First-principles data

Sb2AsTe [C2/m, monoclinic], strained +1.5% in shear between [010] and [100] | hybrid DFT (HSE06) | electronic density of states near the Fermi level (within about 0.4 eV): 0.504 states/eV per atom | elastic strain energy: 0.604 meV/atom | shear stress component: 0.388 GPa
Sc3Cu4 [I4/mmm, tetragonal], biaxially strained by -1.6% in the (001) plane | DFT-PBEsol | electronic density of states near the Fermi level (within about 0.2 eV): 0.746 states/eV per atom | spin polarisation in the vicinity of the Fermi level: 28.73 % | maximum spin magnetic moment on a single atom: 0.177 Bohr magnetons | elastic strain energy: 2.975 meV/atom | average in-plane normal stress (+ tensile, − compressive): -1.960 GPa
SrTlO6Br [P312] | DD-r2SCANH | calculated energy band gap: 3.54 eV
Cd2BeS2Se [Imm2, orthorhombic] | DFT (r2SCAN) | conduction-band effective mass: 0.19 m_0
PtPd2Al [P4/mmm, tetragonal], at the lattice parameters of PtPd2In | DFT (r2SCAN) | calculated energy band gap: 0.00 eV
SrBa2Te3 [P-3m1, trigonal], at the lattice parameters of SrPb2Te3 | hybrid DFT (HSE06) | ⟨dNN⟩: 3.275 Å | average Ba-site bond length (6 nearest neighbors): 3.333 Å
Sc2PdSb3 [P-4m2, tetragonal], biaxially strained by -1.5% in the (001) plane | DFT (r2SCAN) | lattice constant a: 3.866 Å | c-axis lattice parameter: 9.002 Å | density: 6.933 g/cm³ | ⟨dNN⟩: 2.898 Å | d_min(Sb–first shell): 2.733 Å | first-shell Sb bond distance (max.): 3.376 Å
Pb2FeSbO6 [Fm-3m, cubic] | LAK (remark: not the ground state) | maximum spin magnetic moment on a single atom: 4.170 Bohr magnetons
MoRh3Al2 [P4/mmm, tetragonal], +1.5% uniaxial strain parallel to [001] | DFT-PBEsol | calculated energy band gap: 0.00 eV
Cu9ZnGa2 [P4/mmm, tetragonal] | DFT (LDA) | electronic density of states near the Fermi level (within about 0.4 eV): 0.261 states/eV per atom
Rh2ZnPdBi8 [Pmmm] | hybrid DFT (HSE06) | calculated energy band gap: 0.00 eV
CaZnSeTe [R3m] | hybrid DFT (HSE06) | volume per atom: 32.0 A^3/atom
Mo2WN [P63/mmc, hexagonal] | hybrid DFT (HSE06) | electronic density of states near the Fermi level (within about 0.2 eV): 0.466 states/eV per atom
SrCaV2O7 [C2, monoclinic] | DFT-PBEsol | directionally averaged hole effective mass (harmonic mean): 3.090 m_0 | Hill shear modulus: 26.51 GPa | E_Hill: 70.51 GPa | Poisson's ratio (Hill): 0.330 | polycrystalline longitudinal sound velocity: 5.567 km s⁻¹
CsCl-type ScAs | rSCAN | volume per atom: 19.3 A^3/atom [experiment: ScAs (Fm-3m): volume 20.39 Å³/atom (diffraction)]
LaCrCl2F4 [I4/mmm, tetragonal], biaxially strained by -1% in the (001) plane | DFT-PBEsol | lattice constant a: 5.868 Å | c-axis lattice parameter: 10.21 Å | density: 3.190 g/cm³ | ⟨dNN⟩: 2.042 Å | d_min(Cl–first shell): 2.318 Å | first-shell Cl bond distance (max.): 2.318 Å